Simulation summary

[HSE] Mg2ZnP3H3 (C2, monoclinic): theoretical minimum vertical gap between the valence and conduction bands = 2.60 eV, ρ = 2.21 g/cm³, formation energy with respect to competing phases = 46 meV/atom
[HSE06+D3] In(SeO4)(OH) (P21/c, monoclinic): theoretical minimum vertical gap between the valence and conduction bands = 4.89 eV, theoretical E_g (with SOC) = 4.89 eV, ρ = 4.37 g/cm³, formation energy with respect to competing phases = 6 meV/atom
[HSE] Rb2ZnBeFeTe4 (C2/c, monoclinic): theoretical minimum vertical gap between the valence and conduction bands = 1.82 eV
[HSE06+D3] TlIn2O3(OH)3 (Pmn21, orthorhombic): theoretical minimum vertical gap between the valence and conduction bands = 2.74 eV, theoretical E_g (with SOC) = 2.66 eV, ρ = 7.27 g/cm³, formation energy with respect to competing phases = 6 meV/atom
[HSE] Ga3AlN4 (Pmn21, orthorhombic): theoretical minimum vertical gap between the valence and conduction bands = 3.82 eV, ρ = 5.45 g/cm³ [observed: Ga3AlN4 (alloy, P63mc): band gap 3.95 eV (film, 106 nm, 300 K, spectroscopic ellipsometry)]
[HSE] AlSbO3 (R-3, rhombohedral): theoretical minimum vertical gap between the valence and conduction bands = 4.70 eV
[r2SCAN+rVV10] BiTeSe (P-1, triclinic): theoretical minimum vertical gap between the valence and conduction bands = 0.21 eV
[HSE] calcium hexafluorophosphate (P-4m2, tetragonal): theoretical minimum vertical gap between the valence and conduction bands = 10.37 eV
[r2SCAN+rVV10] Cs2Pb2Se3 (P213): theoretical minimum vertical gap between the valence and conduction bands = 2.33 eV
[r2SCAN+rVV10] SiAsSe (C2, monoclinic): theoretical minimum vertical gap between the valence and conduction bands = 2.40 eV
[HSE] CsMg4P3 (P4/mmm, tetragonal): theoretical minimum vertical gap between the valence and conduction bands = 2.10 eV
[HSE] Ca4ReN4 (P-1, triclinic): theoretical minimum vertical gap between the valence and conduction bands = 0.81 eV